Computed values

HSE06 run on β-cadmium diphosphide finished: static permittivity = 10
r2SCAN+rVV10 run on scheelite-type potassium metaperiodate finished: static permittivity = 6; vs experiment: static permittivity 5.09 (scheelite structure, polycrystal, 298 K)
HSEsol run on γ-CuI (F-43m) finished: static permittivity = 6; vs experiment: static permittivity 6.5 (experimental value quoted from Hanson et al.)
r2SCAN0 run on tetragonal barium dioxide (I4/mmm, #139) finished: static permittivity = 13; vs experiment: static permittivity 10.7 (C11, at 2 MHz)
r²SCAN run on chalcopyrite copper thiogallate finished: static permittivity = 10; vs experiment: static permittivity 7.6
PBE0 run on Cs2W3O12Te (P63, #173) finished: static permittivity = 20
r2SCAN+rVV10 run on BiSbTeSe2 (R3m) finished: static permittivity = 76; vs experiment: BiSbTeSe2 (alloy, R-3m): static permittivity 200 (in the basal plane, Drude-Lorentz fit of far-infrared reflectivity)
r2SCANh run on ZnCa2Si2O7 (P-421m, #113) finished: static permittivity = 10; vs experiment: static permittivity 11 (polycrystal, microwave measurement)